r²SCAN gives NaSbF6 (space group Fm-3m, #225) an electron effective mass of 0.89 mₑ.

LDA (VWN) predicts that wurtzite AlN ((0001) in-plane biaxial strain of +3%) has an electron effective mass of 0.29 mₑ.

PET-OMat-S (machine-learned potential) predicts that w-BN (space group P63mc, #186) (+2% biaxial strain parallel to (10-10), zero out-of-plane strain) (remark: without LO-TO splitting) has a highest optical phonon frequency at Γ of 1082 1/cm. Measurements on unstrained BN (hexagonal, AA' stacking, P63/mmc) find a highest zone-centre phonon of 1367 cm⁻¹ (infrared spectroscopy).

r²SCAN gives CsCl-type MgLa (-2% uniaxial strain parallel to [001]) a resistivity ρ at 300 K of 59.8 uOhm cm.

PBE+SOC predicts that rocksalt HfC (space group Fm-3m, #225) (at 8 GPa) has a calculated Eg of 0.00 eV.

MACE-MPA-0 (machine-learned potential) predicts that TaTiMo2 (space group P2/m) has an average volume per atom of 16.4 A^3/atom.

PBEsol gives pyrite-type OsSe2 an average volume per atom of 17.5 A^3/atom. Experimentally, OsSe2 (Pa-3) has a volume of 17.52 Å³/atom (diffraction).

PBEsol predicts that ScAg2 (space group I4/mmm, #139) (remark: without LO-TO splitting) has a highest optical phonon frequency at Γ of 220 1/cm.

PBE+D3(BJ) gives delta-AuSn an average volume per atom of 23.1 A^3/atom. When AuSn (P63/mmc) is measured, the volume is 22.35 Å³/atom (diffraction).

PET-MAD-S 1.6 (machine-learned potential) gives AlB2-type TaB2 a bulk elastic modulus of 250 GPa. Experimentally, it has a bulk modulus of 336.3 GPa (AlB2-type hexagonal, powder, equation of state from high-pressure X-ray diffraction).

HSE06@PBE predicts that KInS2 (space group R-3m, #166) has a calculated Eg (direct) of 3.127 eV.

PET-OMAD-S (machine-learned potential) predicts that Rb2HgO2 (space group I4/mmm, #139) has a bulk elastic modulus of 27 GPa.

LAK predicts that zincblende AlP (-1% uniaxial strain parallel to [111]) has a calculated Eg (direct) of 4.384 eV. Experimentally, unstrained AlP (F-43m) has a smallest direct gap of 3.6 eV (298 K, at zone centre).

PBEsol predicts that Si2N (space group P42/mnm, #136) has a mean density of states in a window of roughly ±0.2 eV centred on EF of 0.285 states/eV per atom, a direction-averaged Drude plasma frequency of 5.362 eV, an intraband plasma frequency ωp (E ∥ ab) of 4.939 eV, a free-carrier plasma energy in the c direction of 6.120 eV, an orientation-averaged ρλ product of 15.80 10⁻¹⁶ Ω m² and a ρ0λ within the basal plane of 20.61 10⁻¹⁶ Ω m².

PBEsol predicts that Sr4S3O (space group Pm-3m, #221) has a shear modulus (VRH average) of 37.97 GPa, an E_Hill of 93.39 GPa, a highest zone-center phonon frequency of the computed cell of 245.7 1/cm, a VRH Poisson's ratio of 0.230, a polycrystalline longitudinal sound velocity of 5.262 km s⁻¹ and a transverse sound velocity vt of the polycrystalline aggregate of 3.116 km s⁻¹.

PBE gives tetragonal ZrH2 (at 4 GPa) a mean density of states in a window of roughly ±0.2 eV centred on EF of 0.193 states/eV per atom, a mean Fermi velocity ⟨vF⟩ of 4.548 10⁵ m/s, a direction-averaged Drude plasma frequency of 3.756 eV, an intraband plasma frequency ωp (E ∥ ab) of 3.697 eV, a free-carrier plasma energy in the c direction of 3.870 eV and an orientation-averaged ρλ product of 19.19 10⁻¹⁶ Ω m².